Sn2PbGe5Te2Se6 [Cm]
functional: rVV10
formation enthalpy: -0.27 eV/atom

Hf2Co3GeSi3 [Amm2]
functional: DFT-PBE
formation enthalpy: -0.47 eV/atom

KRb3Bi8 [P-4m2]
functional: PET-MAD-S 1.6 (machine-learned potential)
formation enthalpy: -0.36 eV/atom

BiSc2SbSe2Te4, isolated sheet
functional: PET-OMAD-S (machine-learned potential)
formation enthalpy: -0.77 eV/atom

CrB-type ZrNi
functional: DFT (LDA)
remark: doubtful: it includes the strain energy of another functional's geometry
formation enthalpy: -0.47 eV/atom
measured: formation enthalpy = -101 kJ/mol (give or take 0.016, by direct synthesis calorimetry)

Sn2SiGeO8 [Immm]
functional: DFT-PBEsol
formation enthalpy: -1.74 eV/atom

Pb3Se2Te [Immm]
functional: MACE-MPA-0 (machine-learned potential)
formation enthalpy: -0.51 eV/atom

ScSbSeTe2 [R3m]
functional: PET-OMat-S+D3(BJ) (machine-learned potential)
formation enthalpy: -0.80 eV/atom